{"formula": "Sc6Sn2C", "sg": "P-3m1", "xc": "r2SCAN-L", "density of states within about 0.2 eV of the Fermi level [states/eV per atom]": 1.271}
{"formula": "orthorhombic PbGeO4", "sg": "Pnc2", "case": "lattice parameters set to SnGeO4 values", "xc": "r²SCAN", "mean distance to the nearest neighbour [Å]": 1.851, "mean distance from the Pb site to its 6 nearest neighbours [Å]": 2.101}
{"formula": "rhombohedral HfSrO3", "sg": "R-3", "case": "under biaxial strain of -1% in the (0001) plane", "xc": "r²SCAN", "remark": "without LO-TO splitting", "highest zone-center phonon [cm-1]": 677}
{"formula": "delta-AlLiO2", "measured": "a = 3.887, c = 8.3 Å (δ), density = 3.51 g/cm³ (δ)", "xc": "r²SCAN", "lattice constant a [Å]": 3.862, "lattice constant c [Å]": 8.284, "density [g/cm³]": 3.544, "mean distance to the nearest neighbour [Å]": 1.893}
{"formula": "monoclinic KRbSb2S4", "sg": "C2", "case": "+1.6% (001) biaxial strain, out-of-plane dimension fixed", "xc": "TASK", "calculated band gap [eV]": 2.79}
{"formula": "rhombohedral MnPbF6", "sg": "R-3m", "xc": "r²SCAN", "volume [Å³/atom]": 12.7}
{"formula": "Ca2PdNiZn", "sg": "Imm2", "case": "+1.5% biaxial strain in the (001) plane", "xc": "HSE12s", "volume [Å³/atom]": 21.1}
{"formula": "CaMg7", "sg": "P-6m2", "xc": "LDA", "formation energy [eV/atom]": 0.00}
{"formula": "MgZnO2", "sg": "P3m1", "xc": "r²SCAN", "energy relative to the P4/mmm structure [meV/atom]": 5.14}
{"formula": "ZnSe", "sg": "P6222", "measured": "ZnSe (F-43m): band gap = 2.8 eV (0 K)", "xc": "HSE06", "calculated band gap [eV]": 1.64}
{"formula": "K2NbF4", "sg": "I4/mmm", "xc": "HSE06", "remark": "doubtful: it relaxed to a cell whose proportions differ from the given one's by over 8%; without LO-TO splitting", "highest zone-center phonon [cm-1]": 422}
{"formula": "orthorhombic SnCdCu2Te2S2", "sg": "Fmm2", "xc": "HISS", "electron effective mass [m_e]": 0.15}
{"formula": "trigonal NbZnF6", "sg": "P312", "case": "under 20 GPa pressure", "xc": "GGA-PBEsol", "density of states within about 0.2 eV of the Fermi level [states/eV per atom]": 1.079}
{"formula": "BaTe", "sg": "Pm-3m", "case": "at 1.5 GPa", "xc": "TASK", "calculated smallest direct gap [eV]": 2.256}
{"formula": "orthorhombic AlScN2", "sg": "Pmc21", "xc": "GGA-PBEsol", "lattice constant a [Å]": 3.398, "lattice constant b [Å]": 6.103, "lattice constant c [Å]": 4.513, "density [g/cm³]": 3.547, "mean distance to the nearest neighbour [Å]": 1.938}
{"formula": "SnSi5C2", "sg": "Amm2", "xc": "rSCAN", "calculated band gap [eV]": 0.00}
{"formula": "BeMgCd2Se4", "sg": "P-42m", "xc": "GGA-PBEsol", "mean electronic relative permittivity": 6.528, "long-wavelength refractive index (mean over directions)": 2.555, "birefringence (extraordinary less ordinary index)": 0.021}
{"formula": "hexagonal HfGe2", "sg": "P6222", "measured": "HfGe2 (Cmcm): volume = 18.03 Å³/atom (diffraction)", "xc": "r²SCAN", "volume [Å³/atom]": 17.6}
{"formula": "rhombohedral Bi2CaLi4", "sg": "R-3m", "xc": "PET-OMat-S+D3(BJ) (machine-learned potential)", "shear modulus (Hill average) [GPa]": 25.11, "Young's modulus (Hill average) [GPa]": 59.10, "elastic constant C11 [GPa]": 76.52, "elastic constant C12 [GPa]": 10.92, "elastic constant C13 [GPa]": 10.07, "elastic constant C33 [GPa]": 60.77}
{"formula": "cubic In4AsN3", "sg": "Pm-3m", "xc": "r²SCAN", "volume [Å³/atom]": 15.4}
{"formula": "trigonal BiSrKBr6", "sg": "P312", "xc": "HSE06", "formation energy [eV/atom]": -1.62}
{"formula": "trigonal PbSn3Cs4Sb4", "sg": "P3m1", "case": "-2.4% (10-10) biaxial strain, out-of-plane dimension fixed", "xc": "GW (G₀W₀@r2SCAN)", "calculated smallest direct gap [eV]": 0.512}
{"formula": "orthorhombic AlGaZn2Sc", "sg": "Imm2", "case": "lattice parameters set to LaZn2GaAl values", "xc": "GGA-PBEsol", "lowest optical phonon at the zone centre (negative if imaginary) [cm⁻¹]": 46.20}
{"formula": "orthorhombic Ta2HgO6", "sg": "Imm2", "xc": "HSE06", "formation energy [eV/atom]": -2.31}
{"formula": "rhombohedral SnPbSSe", "sg": "R3m", "case": "+2.4% (0001) biaxial strain, out-of-plane dimension fixed", "xc": "HSE06", "remark": "doubtful: a control may not isolate what it is meant to, or may not be quite as described", "energy relative to the unstrained cell [meV/atom]": 9.969, "mean in-plane stress, positive in tension [GPa]": 2.439}
{"formula": "cubic InCu3C", "sg": "Pm-3m", "case": "lattice parameters set to Ni3InC values", "xc": "HSE06", "density of states within about 0.2 eV of the Fermi level [states/eV per atom]": 0.179}
{"formula": "trigonal Zn3Hg3SeTe5", "sg": "P3m1", "case": "under 1.5 GPa pressure", "xc": "MACE-MPA-0 (machine-learned potential)", "volume [Å³/atom]": 31.2}
{"formula": "BaCaW2O8", "sg": "I-4", "xc": "r²SCAN", "remark": "doubtful", "hole mass (harmonic mean over directions) [m_e]": 2.491}
{"formula": "tetragonal SnNiAg", "sg": "P4/nmm", "xc": "MACE-MPA-0 (machine-learned potential)", "volume [Å³/atom]": 18.0}
{"formula": "orthorhombic Ta2Zn3O8", "sg": "Cmce", "measured": "Ta2Zn3O8 (C2/c): volume = 12.26 Å³/atom (diffraction)", "xc": "GGA-PBEsol", "volume [Å³/atom]": 12.1}
{"formula": "tetragonal In2CuAsSe2", "sg": "I-4m2", "case": "under biaxial strain of +1.5% in the (001) plane", "xc": "PBEsol+SOC", "energy relative to the unstrained cell [meV/atom]": 2.267, "mean in-plane stress, positive in tension [GPa]": 0.949}
{"formula": "monoclinic CdZn3Be2Se2Te4", "sg": "C2", "case": "uniaxial strain ∥ [100]: +2%", "xc": "HSE06", "remark": "without LO-TO splitting", "highest zone-center phonon [cm-1]": 461}